How well do first-principles methods describe PrPtSn (P-62m)?

Lattice constant c: experiment: 4.126 Å (Guinier X-ray powder diffraction) | calculated: GGA-PBE 4.169 Å
Lattice constant a: experiment: 7.55 Å (Guinier X-ray powder diffraction) | calculated: GGA-PBE 7.616 Å